Computed values

wurtzite InN (P63mc), +1.5% biaxial strain in the (0001) plane by DFT (r2SCAN) (remark: without LO-TO splitting) -> highest Γ-point phonon frequency 559 1/cm; vs lab value: InN (F-43m): highest zone-centre phonon 457 cm⁻¹ (film, Raman scattering)
Sm₄SbSe₃ (I4/mmm, tetragonal), -1% equibiaxial strain in (001) by DFT (PBEsol) -> magnetization M 2.9 μB/atom